Computed values

Compound	Space group	System	experimental value	Method	Computed band gap [eV]
Zn2HgSnS4	Pmm2, orthorhombic	-	-	HSE12	0.00
NiB4	R-3m, rhombohedral	-	-	optB88-vdW	0.00
Ti4MoWC4	Pm, monoclinic	(001) plane strained biaxially by -1.5%	-	DFT-HSE06	0.00
Ti2ZnN	P63/mmc	-	-	SG4	0.00
PdIn3Zn4	P4/mmm, tetragonal	-	-	WC	0.00
zincblende BeS	-	(110) plane strained biaxially by +1.5%	unstrained BeS (F-43m): band gap = 5.5 eV	DFT-PBEsol	2.83
alpha-PbO2	-	under uniaxial strain of +0.5% in the [100] direction	unstrained PbO2 (β, P42/mnm): optical gap = 1.7 eV	DFT-r2SCAN	0.00
CdNiC2O6	R-3	+2% biaxial strain in the (0001) plane, other dimensions held	-	r2SCAN+rVV10	2.95
Rb2InH5	I4mm, tetragonal	-	-	DFT-r2SCAN	1.95
BiO2	C2/c, monoclinic	under uniaxial strain of +2% in the [001] direction	unstrained BiO2 (C2/c): band gap = 2.0 eV (powder)	DFT (LDA)	1.06
KFeO3	R3	-	-	DFT-HSE06	2.52
Mg6AgSn	P4/mmm, tetragonal	-	-	DFT-HSE06	0.00
Cu2TaNbO6	C2/m	-	-	r2SCAN+D3(BJ)	1.48
Mg3BN3	P4/mmm	+1.2% uniaxial strain along [110]	-	M06	2.39
MnRh2Al3	P4/mmm, tetragonal	(110) plane strained biaxially by +1%	-	TPSS	0.00
CaLaNi2Si4	Amm2, orthorhombic	under biaxial strain of +3% in the (100) plane, other dimensions fixed	-	DFT-r2SCAN	0.00